First-principles data

K3LaF6 (C2/m)
functional: HSE06
theoretical band-gap energy: 7.92 eV

SnGe₅S₃Te₃ (P1), Ga substituting for Ge (site 3 of 5), on 1 of 10 sublattice sites
functional: PBEsol
ΔE_sub: -0.11 eV

(1 1 0)-oriented Cu₇Ag₃ surface (P4/mmm), film 6.0 angstroms in thickness
functional: HSE06
work function φ: 4.42 eV

Pd5InSe (P4/mmm), Sc substituting for In, 1 in 4
functional: SG4
ΔE_sub: -1.44 eV

Ni₂CuCo₃W₂ (C2)
functional: TASK
near-Fermi-level density of states (DOS, window half-width ≈ 0.4 eV): 0.612 states/eV per atom

In₂AsSb (Pmc2₁)
functional: r2SCAN
length of lattice vector a: 4.466 angstrom
unit-cell edge length b: 7.737 angstrom
unit cell dimension c: 7.351 angstrom
volumetric mass density: 5.574 g/cm3
average nearest-neighbor distance: 2.697 angstrom
mean bond length at the As site for 4-fold coordination: 2.667 angstrom

Ga₂CuNiIr₄ (P4/mmm), neutral Ni-on-Ga antisite defect (site 2 of 2), 32-atom cell, μ_i = μ_i(pure element)
functional: MACE-MPA-0 (machine-learned potential)
E_f: 1.50 eV

Ag₂SiSe₃ (P2₁/c)
functional: PBEsol
remark: without LO-TO splitting
highest-frequency Γ mode without LO–TO splitting: 446 1/cm

Li₄SiGeS₆ (Cm)
functional: N12
theoretical band-gap energy: 1.48 eV

FeIrB, (100) film, about 8 Å thick (on the ordered crystal's own axes), with Mn for the outermost Fe
functional: r2SCAN
near-Fermi-level density of states (DOS, window half-width ≈ 0.2 eV): 0.456 states/eV per atom
DOS spin polarization near E_F: -19.45 %
largest local spin magnetic moment μ_spin: 4.063 μ_B

(1 0 0)-oriented AlCo₂Ta₂ surface (P4/mbm), film 6.8 angstroms in thickness
functional: r2SCAN
specific surface energy: 2.81 J/m²

NbNi8, (100) film, about 11 Å thick ({110} on the underlying cubic axes), with Cu for the outermost Ni
functional: HSEsol
theoretical band-gap energy: 0.00 eV

Cu₃SbSe₄ (I4̄2m), Pd substituting for Sb, on 1 of 4 sublattice sites
functional: optB86b-vdW
near-Fermi-level density of states (DOS, window half-width ≈ 0.4 eV): 0.451 states/eV per atom

Hg₄Cd₃MgTe₈ (Pm), neutral Cd vacancy defect (site 3 of 3), 32-atom cell, μ_i = μ_i(pure element)
functional: r2SCAN+rVV10
E_f: 2.49 eV

RuLaBa₂O₆ (R3̄), C substituting for O, on 1 of 18 sublattice sites
functional: HSE06
remark: not the ground state
theoretical maximum bandgap in the neighbourhood of the Fermi energy: 2.065 eV
theoretical energy gap between occupied and unoccupied states: 2.065 eV
net μ_spin per cell: 7 μ_B
largest local spin magnetic moment μ_spin: 1.882 μ_B

(1 0 0)-oriented CdCs₂AsH surface (P2₁/m), film 21.7 angstroms in thickness
functional: HLE17
electron affinity: 1.05 eV

TiSn₂Te₂Se₄ (C2/m)
functional: LDA
near-Fermi-level density of states (DOS, window half-width ≈ 0.4 eV): 0.640 states/eV per atom

Ag₂Au₃ (I4/mmm), neutral Au vacancy defect (next to 4 Ag and 8 Au), 25-atom simulation cell, Ag-rich chemical potentials
functional: PBEsol
E_f: 0.78 eV

Ga₂Mg₆Sr (P4/mmm)
functional: r2SCAN
length of lattice vector a: 4.573 angstrom
unit cell dimension c: 10.10 angstrom

(1 1 0)-oriented Sn₃Sr₂O₈ surface (C2/m), film 11.1 angstroms in thickness
functional: HSE06
theoretical lowest direct band-gap energy E_dir: 3.675 eV

ScHfCu (P4/nmm), (100) surface, 4.7 Å film
functional: N12
work function φ: 3.33 eV

AuIn₃Sr₄N₄ (I4mm)
functional: SevenNet-0 (machine-learned potential)
volume per atom: 20.5 Å³ per atom

(0 0 1)-oriented PdPb₂Cl₆ surface (P2₁/c), film 12.1 angstroms in thickness
functional: HSE06
theoretical lowest direct band-gap energy E_dir: 3.080 eV

(112̄0)-oriented ZnHf₂N surface (R3̄m), film 4.8 angstroms in thickness
functional: HSE06
near-Fermi-level density of states (DOS, window half-width ≈ 0.2 eV): 0.390 states/eV per atom

PbCo₁₁Si₄ (Pm3̄m)
functional: r2SCAN
remark: doubtful
volume per atom: 11.5 Å³ per atom

Pd₄Sc₅Si₆ (C2/m), neutral Si vacancy defect (next to 2 Pd, 6 Sc and 1 Si), simulation box of 30 atoms
functional: r2SCAN
mean outward relaxation of the nearest neighbours around the defect: -0.018 angstrom
greatest distance moved by any host atom: 0.192 angstrom

Hf₂ScN₃ (P3̄m1)
functional: r2SCAN
near-Fermi-level density of states (DOS, window half-width ≈ 0.4 eV): 0.264 states/eV per atom

Cd2Zn2Se3Te (R3m), (11-20) surface, 4.2 Å film
functional: r2SCAN
specific surface energy: 0.28 J/m²

In₃Zn₃Zr₂ (Pmmm), Mo substituting for Zr, on 1 of 8 sublattice sites
functional: PBEsol
near-Fermi-level density of states (DOS, window half-width ≈ 0.4 eV): 0.300 states/eV per atom

Hf₃Te₂ (I4/mmm)
functional: r2SCAN+D3(BJ)
length of lattice vector a: 3.682 angstrom
unit cell dimension c: 18.21 angstrom
measured: a = 3.684, c = 17.901 Å (cell quoted from ICSD entry 75936)

Sn₂Na₃F₆Cl (R3̄c), Bi substituting for Sn, on 1 of 4 sublattice sites
functional: HSE06
remark: doubtful: it includes the strain energy of another functional's geometry
ΔE_sub: 1.82 eV

ZnGd₂O₄ (C2/m), neutral Gd vacancy defect (site 2 of 2), simulation box of 28 atoms
functional: HISS
remark: doubtful
net μ_spin per cell: 46 μ_B
largest local spin magnetic moment μ_spin: 6.913 μ_B